Calculated properties

We ran r2SCAN+rVV10 on KAgThS3 in Cmcm and found that its highest vibration at Γ, without the longitudinal shift is 309 cm⁻¹, its frequency of the strongest Raman line is 280 cm⁻¹, its scattering efficiency of the strongest Raman line above 50 cm⁻¹ is 282.2 10⁻⁹ per cm and steradian, its share of the strongest Raman line in the spectrum's area is 50 % and its scattering efficiency of all the Raman lines above 50 cm⁻¹, longitudinal ones aside is 570.0 10⁻⁹ per cm and steradian. We ran r2SCAN on BaAu12 in No. 226 and found that its highest vibration at Γ, without the longitudinal shift is 158 cm⁻¹, its lowest optical vibration is 30 cm⁻¹ and its frequency of Ba in step with its own copies is 65 cm⁻¹. We ran r2SCAN on ferroelectric lithium niobate in No. 161 and found that its highest vibration at Γ, without the longitudinal shift is 889 cm⁻¹, its scattering efficiency of the strongest Raman line between 120 and 400 cm⁻¹ is 908.2 10⁻⁹ per cm and steradian, its share of the strongest Raman line between 120 and 400 cm⁻¹ in the spectrum's area is 17 % and its scattering efficiency of all the Raman lines between 120 and 400 cm⁻¹, longitudinal ones aside is 3433.7 10⁻⁹ per cm and steradian. In experiments on LiNbO3 (R-3), the highest zone-centre phonon is 738 cm⁻¹ (powder, Raman scattering). We ran r2SCAN on LaMg11Zn in No. 12 and found that its highest vibration at Γ, without the longitudinal shift is 347 cm⁻¹, its lowest optical vibration is 60 cm⁻¹ and its frequency of La in step with its own copies is 90 cm⁻¹.